Computed values

With HSE06@PBE, we obtain for ZnSiO3 (space group C2/m) (+1% uniaxial strain along [010]) a calculated E_gap of 4.5 eV. Calculations on a sheet of HfSTe (+0.5% biaxial strain in its plane) with HSE yield a calculated E_gap of 0.2 eV. Calculations on NaAlAsI (space group Fmmm) ((010) in-plane biaxial strain of -0.5%) with HSE06@PBE yield a calculated E_gap of 1.9 eV. Calculations on Ga4TeSeS2 (space group P3m1) with HSE yield a calculated E_gap of 0.9 eV. Calculations on 2H-CuInO2 (space group P63/mmc) with GLLB-SC yield a calculated E_gap of 1.6 eV. Calculations on GaIn6As5Sb2 (space group R3m) with AM05 yield a calculated E_gap of 0.0 eV. With GW (G₀W₀@PBE), we obtain for NaLi5P2 (space group P3m1) ((0001) in-plane biaxial strain of +2%) a calculated E_gap of 1.8 eV. In the lab, PbS0.5Se0.5 (alloy, Fm-3m) shows a band gap of 0.33 eV (300 K). With GGA-PBEsol, we obtain for Pb2SSe (space group P3m1) a calculated E_gap of 1.1 eV. With r²SCAN, we obtain for In3Al2As5 (space group Imm2) (at the lattice parameters of In3Al2P5) a calculated E_gap of 1.6 eV. Calculations on an ultrathin sheet of plumbous oxide with GGA-PBE yield a calculated E_gap of 2.5 eV. Measurements on unstrained Ir (fcc, Fm-3m) find a band gap of 0 eV (a metal, no gap). Calculations on hcp iridium (space group P6_3/mmc) ((11-20) in-plane biaxial strain of +1.5%) with GGA-PBE yield a calculated E_gap of 0.0 eV. With GGA-PBE, we obtain for Ag8Cu7Al (space group P3m1) (-0.75% axial strain in the [11-20] direction) a calculated E_gap of 0.0 eV. With DFT-LDA, we obtain for Cu4InGa3O8 (space group C2/m) (+1.6% biaxial strain in (001), no Poisson relaxation) a calculated E_gap of 0.7 eV. In the lab, unstrained SnO2 (rutile, P42/mnm) shows a band gap of 3.54 eV (298 K, direct). Calculations on tin(IV) oxide (space group P3_121) ((10-10) in-plane biaxial strain of -0.5%) with PBE0 (remark: doubtful: the k-points may have missed a band edge, or a crossing of bands) yield a calculated E_gap of 4.2 eV. With GW (G₀W₀@PBE), we obtain for CuAu-ordered AlGaAs2 a calculated E_gap of 1.6 eV. Calculations on Sn2Ge2SSe3 (space group Pm) (at 2 GPa) with DFT-LDA yield a calculated E_gap of 0.3 eV. Calculations on Mg2Zn4SSe5 (space group P3m1) ((0001) in-plane biaxial strain of +0.8%) with PW91 yield a calculated E_gap of 1.5 eV. Measurements on GeS2 (amorphous) find an optical gap of 3.07 eV. With HSE06@PBE, we obtain for germanium disulphide (space group P4_2/nmc) a calculated E_gap of 2.2 eV. As measured, unstrained Al2SiO5 (andalusite, Pnnm) has a band gap of 9.2 eV (300 K, normal-incidence specular reflectance). With HSE06@PBE, we obtain for Al2SiO5 (space group Pnnm) (+1.5% axial strain in the [001] direction) a calculated E_gap of 6.7 eV. Calculations on Mg2ZnO3 (space group P-3m1) (+2% axial strain in the [0001] direction) with GW (G₀W₀@PBE) yield a calculated E_gap of 4.7 eV. Calculations on Sn6SSe5 (space group Amm2) ((001) in-plane biaxial strain of -3%) with HSE yield a calculated E_gap of 0.0 eV. In the lab, AlN (P63mc) shows a band gap of 6.28 eV. Calculations on aluminium nitride (space group Fm-3m) with HSE yield a calculated E_gap of 5.8 eV. Experiment gives unstrained SiC (4H, P63mc) a band gap of 3.3 eV (approximate). Calculations on 4H-carborundum ((0001) in-plane biaxial strain of +0.8%) with GGA-PBEsol yield a calculated E_gap of 2.1 eV. Calculations on HfVO4 (space group Pmc2_1) with r²SCAN yield a calculated E_gap of 0.0 eV.